Simulation summary

delafossite CuAlO2 in R-3m, at 16 GPa
functional: DFT (PBEsol)
remark: without LO-TO splitting
highest zone-center phonon: 822 cm⁻¹
expt.: CuAlO2 (rhombohedral delafossite, R-3m) at ambient pressure: highest zone-centre phonon = 767.2 cm⁻¹ (Raman spectroscopy)

rutile-type magnesium hydride, applied [001]–[100] shear of +4.5%
functional: HSE06@PBE
calculated smallest direct gap: 5.684 eV

AlB2-type NbB2 in P6/mmm, +2% uniaxial strain along [11-20]
functional: r2SCAN meta-GGA
lowest optical phonon at the zone centre (negative if imaginary): 402.4 cm⁻¹
electron-phonon coupling constant λ: 0.775
electrons' mean free path at 300 K: 6.873 nm
expt.: unstrained NbB2 (P6/mmm): electron–phonon coupling constant = 0.36 (polycrystal, by McMillan's formula, McMillan formula from calorimetric Tc and Debye temperature)

LaSnPb2 in P4/mmm, no. 123
functional: SCAN
energy of mixing from LaPb3 and LaSn3 in the Pm-3m structure: 8.054 meV/atom